Calculated properties

When ZnGa2Se3S in Cm is calculated with r2SCAN+D4, the mean electron effective mass is 0.17 m_e.

We ran PBEsol on sodium calcium indium bromide (NaCa2InBr6) in R3 and found that its mean electron effective mass is 0.78 m_e.

When CuGa3Sb2Se2 in P-4m2 (at the lattice parameters of CuGa3As2Se2) is calculated with HSE06, the calculated smallest direct gap is 0.701 eV.

We ran r²SCAN on Cu2CdGeTe4 in I-42m and found that its volume is 28.7 Å³/atom.

When potassium lutetium telluride (KLuTe2) in R-3m is calculated with PET-OMAD-S+D3(BJ) (machine-learned potential) (remark: without LO-TO splitting), the highest zone-center phonon frequency is 180 cm-1.

When Ti4AuAg in P4/mmm is calculated with MACE-MPA-0 (machine-learned potential) (remark: without LO-TO splitting), the highest zone-center phonon frequency is 285 cm-1.

We ran HISS on the W-Mo-Ir-Al compound WMoIrAl in Pmmm and found that its calculated band gap is 0.00 eV.

When Ti6N2O in P-31m is calculated with r²SCAN, the density of states within about 0.2 eV of the Fermi level is 0.751 states/eV per atom.

When lanthanum scandium indium nitride (LaScInN3) in P2/m is calculated with PBEsol, the mean electron effective mass is 0.49 m_e.

When Sb4GaNAs4 in I-4 is calculated with HSE06, the lowest optical phonon at the zone centre (negative if imaginary) is 59.82 cm⁻¹.

When SnSiO4 in Cmmm is calculated with revPBE0, the calculated band gap is 4.90 eV.

We ran HSE06 on cobalt germanide (Co3Ge) in Pm-3m (remark: doubtful) and found that its volume is 12.3 Å³/atom.

We ran PBEsol on the La-Cu-Al compound La2CuAl3 in Cm and found that its bulk modulus is 60 GPa.

When calcium magnesium hydride (CaMg2H6) in P4/mmm ((110) in-plane biaxial strain of +2.4%, no out-of-plane cell relaxation) is calculated with r²SCAN, the energy relative to the unstrained cell is 4.893 meV/atom and the mean in-plane stress, positive in tension is 2.650 GPa.

When the Hf-Co-Ag compound HfCo2Ag in P4/mmm is calculated with BEEF-vdW, the formation energy is -0.02 eV/atom.

We ran LAK on GaB2P3 in P3m1 (under 16 GPa) and found that its calculated smallest direct gap is 1.796 eV.

We ran AM05 on lead magnesium sulfide (Pb4MgS5) in R-3m and found that its volume is 24.2 Å³/atom.

When VP (vanadium monophosphide) in P63/mmc (input structure: wurtzite (B4)) is calculated with v2-sregTM, the density of states within about 0.2 eV of the Fermi level is 0.839 states/eV per atom and the mean Fermi velocity is 2.192 10⁵ m/s.

When barium lanthanum bismuth oxide (Ba2LaBiO6) in C2/m (ε = -4.5% along [010], all other strain components zero) is calculated with MGGAC, the calculated smallest direct gap is 3.647 eV. As measured, unstrained Ba2LaBiO6 (C2/m) has a band gap of 1.6 eV (optical absorption).

When cobalt hafnium silicide (Co2HfSi2) in I4/mmm ([100], [001] shear strain component = +3.6%) is calculated with PBEsol, the density of states within about 0.2 eV of the Fermi level is 0.507 states/eV per atom, the energy relative to the unstrained cell is 6.353 meV/atom and the shear stress is 4.354 GPa.

We ran PBEsol on CdTe (cadmium(II) telluride) (+3% axial strain in the [001] direction) and found that its volume is 34.4 Å³/atom. When unstrained CdTe (F-43m) is measured, the volume is 34.01 Å³/atom (diffraction).

We ran SCAN on delta-Pd2Al3 and found that its volume is 15.6 Å³/atom.

We ran PBEsol on Na2YSbTe4 in P2/m (at the lattice parameters of Na2LaSbTe4) (remark: without LO-TO splitting) and found that its highest zone-center phonon frequency is 170 cm-1.

When K2UO4 (potassium monouranate) in I4/mmm is calculated with r2SCAN+D3(BJ) (remark: without LO-TO splitting), the highest zone-center phonon frequency is 694 cm-1.